Simulation summary

Na₂LiF₃ (P-3m1), +2% biaxial (0001) strain at constant perpendicular cell length by PET-OMAD-S (machine-learned potential) => wavenumber of the lowest-lying optical phonon at the Brillouin zone centre (negative if imaginary) 84.00 cm-1
TaMoW₂ (F-43m) by SevenNet-0 (machine-learned potential) => E_f -0.2 eV atom⁻¹
Hf2TiGeO8 (Cm) by GW (G0W0 from PBE) => calculated energy band gap 5.1 eV
Co₂PtCu₄ (R3m) by EAM (force field) => average volume per atom 12 Å^3/atom
Hf₄NbN₅ (R-3m), cell parameters taken from Ti₄NbN₅ by PBEsol => mean NN distance 2.117 Å, mean Hf-site bond distance (CN = 6) 2.124 Å
HfTiO₄ (P-4m2) by RPBE => calculated energy band gap 2.4 eV; vs experimental value: HfTiO4 (orthorhombic, Pbcn): optical gap 3.42 eV (film, annealed, indirect allowed transition, XPS Hf:Ti 0.38:0.62, optical absorption)
C15 ZrMn₂ (Fd-3m), spins antiparallel between neighbouring (001) planes by PBE => density of states N(E) averaged over approximately E_F ± 0.2 eV 1.087 states/eV per atom, largest local magnetic moment (spin contribution) 1.407 Bohr magnetons, energy referenced to the solution from a ferromagnetic initial guess 7.23 meV per Mn atom
zircon (ZrSiO₄) by PET-OMat-S (machine-learned potential) => average volume per atom 11 Å^3/atom; vs experimental value: volume 10.90 Å³/atom (diffraction)
Mg4SSeTe2 (R3m) by PBEsol => mass per unit volume 3.365 g/cm3, mean NN distance 2.596 Å, cell parameter a 4.313 Å, lattice constant c 42.59 Å, mean Mg-site bond distance (CN = 4) 2.654 Å
TiNb₂TaC₄ (P2/m) by r²SCAN => density of states N(E) averaged over approximately E_F ± 0.2 eV 0.331 states/eV per atom
metacinnabar (HgS) by PBEsol => v_L (polycrystal) 3.272 km s⁻¹, transverse elastic wave velocity in the polycrystal 1.435 km s⁻¹, θ_D^el 163.6 K; vs experimental value: HgS (cinnabar, P3121): longitudinal speed of sound 2.4 km/s, transverse speed of sound 1.27 km/s; HgS (phase not stated): Debye temperature 152 K (calorimetric, extrapolated to 0 K)
YHF (F-43m), external pressure of 4 GPa by PBE => density of states N(E) averaged over approximately E_F ± 0.2 eV 0.405 states/eV per atom, average v_F 4.446 10⁵ m/s
CrVSe4 (Imma), at 0.5 GPa by PBE => longest Se–X distance (X = first-shell neighbor) 2.504 Å, volumetric change -1.218 %
Mg₂CdZnO₄ (C2/m), -1% (100) biaxial strain by r²SCAN => average volume per atom 10 Å^3/atom
10H-SiC (P3m1), +1.2% (0001) biaxial strain by PBEsol => ε_s 11; vs experimental value: unstrained SiC (phase not stated): static permittivity 10.1 (298 K)
AgTaO3 (Pm-3m), -1% biaxial strain in the (001) plane by r²SCAN => average volume per atom 12 Å^3/atom; vs experimental value: unstrained AgTaO3 (R3c): volume 12.10 Å³/atom (diffraction)